Simulation summary

Within RPBE, a Ni2GaBi(010) slab in Pmc2_1 (t_film = 18.0 Å) is found to have a density of states N(E) averaged over approximately E_F ± 0.2 eV of 0.430 states/eV per atom. Within PBEsol, an Au_Ru center in TaRuCoAl in P4mm (1/8 substitution) is found to have a substitution energy E_sub of 1.42 eV. Within PBE+D3(BJ), a thin (110)-oriented layer of silver chloride (ca. 10 Å thick, outermost silver exchanged for gold) (remark: doubtful) is found to have an E_vac − E_F of 5.77 eV. Within PET-OMAD-S (machine-learned potential), Zr substituting for Sc in ScTaPd6 in P4/mmm (1 in 4) is found to have a substitution energy E_sub of 0.49 eV. Within PET-OMAD-S (machine-learned potential), ordered Pt2Ge0.5Si0.5 in C2/m is found to have a volume of 15.8 Å3/atom. Ta3NbN4O4 in Cm was studied in PBE (remark: doubtful), where its m_e* equals 1.45 m_e. Co3Pd in Imm2 was studied in PBEsol, where its density of states N(E) averaged over approximately E_F ± 0.2 eV equals 0.896 states/eV per atom, its avg. Fermi velocity v_F equals 3.400 10⁵ m/s, its spin polarization ratio near the Fermi energy equals -69.30 % and its maximum local spin moment equals 1.855 Bohr magnetons. antimony telluride in Immm was studied in PBEsol, where its E_form equals -0.01 eV atom⁻¹. As measured, Sb2Te3 (rhombohedral, R-3m) has a formation enthalpy of -56.5 kJ/mol (298 K). TaSnS2Se2 in Pm was studied in rev-vdW-DF2 (remark: without LO-TO splitting), where its ω_max(Γ) equals 344 cm⁻¹. a CsCl-type cesium hydride(110) slab in Pm-3m (t_film = 10.9 Å) was studied in PBE, where its z_max − z_min of the slab's atomic positions equals 8.165 angstrom and its separation of the closest pair of atoms equals 3.192 angstrom. a CuPt-ordered Ga0.5Al0.5As(11-20) slab (t_film = 12.2 Å) was studied in HSE06@PBE, where its VBM depth below vacuum equals 5.49 eV. A two-dimensional crystal of MoSSe in P-3m1 (2 layers thick) was studied in HSE06@PBE, where its VBM depth below vacuum equals 5.95 eV. A neutral V-on-Hf antisite in Hf2TiVO8 in P2/m (24-atom cell) was studied in LDA, where its density of states N(E) averaged over approximately E_F ± 0.4 eV equals 0.303 states/eV per atom, its spin polarization ratio near the Fermi energy equals 93.73 %, its net spin magnetisation per cell equals 2.999 Bohr magnetons and its maximum local spin moment equals 1.025 Bohr magnetons. Within LDA, a two-dimensional crystal of romarchite (tin monoxide) (layer number N = 1) is found to have a calculated E_g of 2.99 eV. When SnO (P4/nmm) is measured, the optical gap is 4.2 eV (nanostructure, 1 layer, electron energy-loss onset). Within LDA, Hf2SnGeO8 in Pm is found to have an E_form of -2.82 eV atom⁻¹. a CoFe(010) slab in Cmme (t_film = 4.0 Å) was studied in PBE, where its E_vac − E_F equals 4.78 eV. Within PBEsol, a KLaTi2O6(100) slab in I-42m (t_film = 10.9 Å) is found to have a CBM depth below vacuum of 3.76 eV. a PdNiGeSi(010) slab in Pmn2_1 (t_film = 5.7 Å) was studied in PBE, where its density of states N(E) averaged over approximately E_F ± 0.2 eV equals 0.566 states/eV per atom. A W_Nb center in Hf2Zr3NbN6 in P3m1 (1/4 substitution) was studied in PBEsol, where its substitution energy E_sub equals 2.34 eV. an InAl5(010) slab in C2/m (t_film = 18.2 Å) was studied in LDA, where its E_vac − E_F equals 4.18 eV. Within LDA, a sheet of α-AgF2 in Pbca (1 layer) is found to have a density of states N(E) averaged over approximately E_F ± 0.2 eV of 0.853 states/eV per atom. Within PBEsol, an InBP2(11-20) slab in R3m (t_film = 5.4 Å) is found to have an E_surf of 0.23 J/m². Within PW91, a B2 AlPd(110) slab (t_film = 10.8 Å) is found to have a density of states N(E) averaged over approximately E_F ± 0.2 eV of 0.341 states/eV per atom. Within SevenNet-0 (machine-learned potential), Pb2ZrTiO6 in Amm2 is found to have a volume of 14.5 Å3/atom.